Simulation summary

Compound; Symmetry; System; Functional; Volume [Å³/atom]; experimental value
half-Heusler TiPdGe; -; under 5 GPa; DFT (PBEsol); 16; TiPdGe (P-62m) at ambient pressure: volume 15.52 Å³/atom (293 K, diffraction)
B2 rhodium aluminide; -; -; DFT (LDA); 13; -
high-pressure rhombohedral KO₃Cl; -; -; PET-OMAD-S (machine-learned potential); 17; KO3Cl (P21/m): volume 17.05 Å³/atom (diffraction)
L12 Pt₃Sn; Pm-3m, No. 221; under biaxial strain of -1% in the (001) plane; PET-MAD-S 1.6 (machine-learned potential); 16; unstrained Pt3Sn (Pm-3m): volume 16.00 Å³/atom (diffraction)
rock-salt ZrN; Fm-3m; at 8 GPa; DFT (r2SCAN); 12; ZrN (Fm-3m) at ambient pressure: volume 11.99 Å³/atom (diffraction)
alpha-germanium telluride; -; -; DFT (PBEsol); 26; GeTe (Fm-3m): volume 27.27 Å³/atom (diffraction)
SiGe; P-6m2, No. 187; under biaxial strain of +3.6% in the (0001) plane; DFT (PBE); 24; -
In₂BPSb₂; I-4m2, No. 119; -; DFT (PBE); 27; -
TiGeSb; P4/nmm, No. 129; -; DFT (r2SCAN); 19; volume 18.76 Å³/atom (295 K, diffraction)
AlB2-type tantalum diboride; P6/mmm, No. 191; -; DFT (r2SCAN); 9; volume 8.90 Å³/atom (diffraction)
hcp Hf; P63/mmc; -1% biaxial strain in the (0001) plane; DFT (PBE); 22; unstrained Hf (P63/mmc): volume 22.38 Å³/atom (diffraction)
fcc Ca; Fm-3m; -; MEAM (force field); 43; volume 43.63 Å³/atom (299 K, diffraction)
cubic barium fluoride; -; under 12 GPa; DFT (LDA); 16; BaF2 (Fm-3m) at ambient pressure: volume 19.86 Å³/atom (diffraction)
RbN₃ (rubidium azide); P4/mmm, No. 123; under biaxial strain of -1.5% in the (100) plane; DFT (PBEsol); 19; -
ScInAl₂N₄; P4mm, No. 99; -; MS2; 10; -
B3 zinc oxide; -; under biaxial strain of +1% in the (111) plane; DFT (PBEsol); 12; unstrained ZnO (P63mc): volume 11.80 Å³/atom (diffraction)